Simulation summary

## InGa₃PAs₂Sb (P1, triclinic)
PET-OMAD-S (machine-learned potential) results
E_f: -0.2 eV atom⁻¹

## lead tin sulfide (PbSnS₃) (P4/mbm, tetragonal)
DFT-r2SCAN results
E_f: -0.4 eV atom⁻¹

## Cd₃Zn₃SeTe₅ (P2/m, monoclinic), at 6 GPa
DFT-r2SCAN results
longest center-to-vertex distance in the Zn coordination polyhedron: 2.938 Å
volume change: -9.066 %

## Ca₄Ni₄Pb intermetallic (C2/m, monoclinic)
MACE-MPA-0 (machine-learned potential) results
remark: without LO-TO splitting
highest optical phonon frequency at Γ: 215 cm^-1

## cobalt silicide (Co₃Si) (Pmmn, orthorhombic)
DFT-PBEsol results
volume: 10 Å³/atom

## Li2CdIn (F-43m)
DFT-r2SCAN results
density of electronic states g(E) within roughly 0.2 eV on either side of the Fermi level: 0.247 states/eV per atom
mean Fermi velocity ⟨v_F⟩: 11.35 10⁵ m/s

## CO₂ (R-3c, rhombohedral)
mBEEF results
calculated direct band gap: 7.249 eV

## lanthanum cobalt arsenide (LaCoAs) (I4₁md, tetragonal)
DFT (LDA) results
E_f: -0.9 eV atom⁻¹

## LiNbO3-type ZnGeO₃
DFT-HSE06 results
volume: 9 Å³/atom

## SrCa₃Ir₂Ag₂N₂ (Cmmm, orthorhombic)
PET-MAD-S 1.6 (machine-learned potential) results
energy relative to the Fmmm ordering: -6.533 meV per atom

## C₃₄H₃₀N₄S₂ (P-1, triclinic), at 4 GPa
DFT (LDA) results
volume: 8 Å³/atom
measured: C34H30N4S2 (P-1) at ambient pressure: volume 10.35 Å³/atom (293 K, diffraction)

## Rb₂TeCl₄Br₂ (I4/mmm, tetragonal), uniaxially strained by +1.6% along [110], zero transverse strain
DFT-PBEsol results
average electron effective mass: 0.48 m_e

## hafnium gallium carbide (Hf₂GaC) (R3m, rhombohedral)
SOGGA11 results
density of electronic states g(E) within roughly 0.2 eV on either side of the Fermi level: 0.262 states/eV per atom
mean Fermi velocity ⟨v_F⟩: 6.025 10⁵ m/s

## C₁₀H₁₄N₄O₃ (P-1, triclinic), at 2 GPa
DFT (LDA) results
calculated bandgap energy: 2.2 eV

## MgTaIr2 (P4/mmm)
PBEsol+SOC results
calculated bandgap energy: 0.0 eV

## ZrFeGa intermetallic (P-62m, hexagonal)
DFT-r2SCAN results
density of electronic states g(E) within roughly 0.2 eV on either side of the Fermi level: 0.823 states/eV per atom

## Zn₂Si₂PSb₂As (C2, monoclinic), +4.5% biaxial strain in (001), no Poisson relaxation
DFT-PBEsol results
E_strain: 41.74 meV per atom
average in-plane stress (σ_xx + σ_yy)/2 (tensile > 0): 5.776 GPa

## FeRu₂Rh intermetallic (I-4m2, tetragonal)
DFT-PBEsol results
remark: not the ground state
magnetic moment per atom: 0.5 μB per atom

## Cu7Ag (Fm-3m)
r2SCAN+rVV10 results
volume: 12 Å³/atom

## YBr3 (R-3)
HLE17 results
calculated bandgap energy: 4.5 eV

## CH₆F₆N₃As (R-3m, rhombohedral)
r2SCAN+D4 results
volume: 9 Å³/atom

## FeCoPt intermetallic (P6₃/mmc, hexagonal), at 4.5 GPa
DFT-PBEsol results
cell parameter a: 4.057 Å
lattice constant c: 5.148 Å
ρ_calc: 14.02 g cm⁻³
average distance from each atom to its closest neighbor: 2.420 Å
d_min(Fe–first shell): 2.342 Å
longest center-to-vertex distance in the Fe coordination polyhedron: 2.673 Å

## zirconium niobium selenide (ZrNb₃Se₈) (R-3m, rhombohedral), (0001)-plane biaxial strain: -1.2%
MS-PBEl results
density of electronic states g(E) within roughly 0.4 eV on either side of the Fermi level: 0.491 states/eV per atom

## Ca2Au2Ga3Al (Cm), +3.6% uniaxial strain along [100]
optB88-vdW results
calculated bandgap energy: 0.0 eV

## Ti₂Re₂S₃Te₅ (P3m1, trigonal)
r2SCAN+rVV10 results
remark: doubtful
largest local spin magnetic moment μ_spin: 0.787 μ_B

## rubidium gold chloride (RbAuCl₄) (P2₁/c, monoclinic), at the lattice parameters of KAuCl₄
DFT-PBEsol results
remark: doubtful
directionally averaged hole effective mass (harmonic mean): 2.543 m_e

## barium gallium germanide (Ba₃Ga₄Ge₂) (C2/m, monoclinic)
DFT-PBEsol results
calculated bandgap energy: 0.0 eV

## Ba2WTiO6 (Fm-3m)
DFT (LDA) results
calculated bandgap energy: 0.0 eV

## Ru₃Co₂ intermetallic (I4/mmm, tetragonal), ε_[001] = +2.4%, uniaxial
DFT-r2SCAN results
remark: doubtful: it relaxed to a cell whose proportions differ from the given one's by over 8%
density of electronic states g(E) within roughly 0.2 eV on either side of the Fermi level: 1.090 states/eV per atom
spin polarization near the Fermi level: -26.26 %
largest local spin magnetic moment μ_spin: 2.036 μ_B
orbital magnetic moment of the most magnetic element: 0.083 μ_B
E_strain: 3.914 meV per atom
σ (uniaxial, tension positive): 3.242 GPa

## vanadium iron arsenide (VFeAs₂) (Pmc2₁, orthorhombic), ↑↓↑↓ spin order
DFT-r2SCAN results
density of electronic states g(E) within roughly 0.4 eV on either side of the Fermi level: 0.592 states/eV per atom
largest local spin magnetic moment μ_spin: 2.441 μ_B

## ScAgIn₂ intermetallic (Pm-3m, cubic)
DFT-r2SCAN results
density of electronic states g(E) within roughly 0.4 eV on either side of the Fermi level: 0.501 states/eV per atom
energy relative to the Fm-3m ordering: -17.00 meV per atom

## Ru2NiSnSi2 (P4/mmm)
DFT-r2SCAN results
elastic tensor component C33: 299.8 GPa
elastic tensor component C44: 44.90 GPa
Poisson's ratio (Voigt–Reuss–Hill average): 0.365
polycrystalline longitudinal sound velocity: 5.583 km s⁻¹
polycrystalline shear wave velocity: 2.573 km s⁻¹
elastic-constant Debye temperature T_D: 362.9 K